{"formula": "Al₂LaO₆Y", "sg": "#155", "case": "+1% biaxial strain parallel to (0001)", "xc": "DFT-PBE", "a-axis lattice constant [Å]": 5.416, "lattice parameter c [Å]": 12.94, "ρ [g cm⁻³]": 5.725, "⟨dNN⟩ [Å]": 2.015, "minimum distance from Y to its nearest neighbors [Å]": 2.303, "longest Y bond length in the first coordination shell [Å]": 2.303}
{"formula": "w-BN", "xc": "PET-OMat-S (machine-learned potential)", "volume [A^3/atom]": 6.0, "experiment": "BN (F-43m): volume 5.91 Å³/atom (diffraction)"}
{"formula": "MoSeTe", "sg": "P-6m2", "case": "+1.8% shear strain between [11-20] and [1-100]", "xc": "optB88-vdW", "total energy per atom referenced to zero strain [meV per atom]": 1.337, "shear stress σs [GPa]": 0.968}
{"formula": "Ba₂F₁₀Mg₂Mn", "sg": "#12", "xc": "PBE+U", "formation energy per atom [eV/atom]": -3.81}
{"formula": "RuTi", "sg": "#129", "xc": "DFT-PBE", "N(E) within ~0.2 eV of EF [states/eV per atom]": 0.817, "average Fermi velocity [10⁵ m/s]": 3.258}
{"formula": "NNaO₃", "sg": "#160", "case": "constrained to the AgNO₃ lattice", "xc": "DFT (r2SCAN)", "⟨dNN⟩ [Å]": 1.503, "average Na-site bond length (9 nearest neighbors) [Å]": 2.627}
{"formula": "FeMn₃Ni₄", "sg": "#123", "case": "+2% biaxial strain parallel to (001)", "xc": "DFT-PBEsol", "a-axis lattice constant [Å]": 2.752, "lattice parameter c [Å]": 12.33, "ρ [g cm⁻³]": 8.104, "⟨dNN⟩ [Å]": 2.478, "minimum distance from Ni to its nearest neighbors [Å]": 2.464, "longest Ni bond length in the first coordination shell [Å]": 2.752}
{"formula": "simple cubic Bi", "case": "at 1 gigapascals", "xc": "r2SCAN+rVV10", "volume [A^3/atom]": 33.4, "experiment": "Bi (R-3m) at ambient pressure: volume 35.39 Å³/atom (diffraction)"}
{"formula": "B2 AlNi", "sg": "#221", "xc": "DFT-PBE", "volume [A^3/atom]": 12.1, "experiment": "volume 11.96 Å³/atom (diffraction)"}
{"formula": "beta-brass (CuZn)", "sg": "Pm-3m", "xc": "vdW-DF", "volume [A^3/atom]": 13.8, "experiment": "volume 12.77 Å³/atom (diffraction)"}
{"formula": "SnPtS4", "sg": "C2/m", "xc": "r2SCAN+rVV10", "hole conductivity effective mass (directional harmonic mean) [m_0]": 0.531}
{"formula": "ordered Ta₀.₅Nb₀.₅O₂", "sg": "#47", "case": "at 3 gigapascals", "xc": "DFT-PBEsol", "N(E) within ~0.4 eV of EF [states/eV per atom]": 0.423}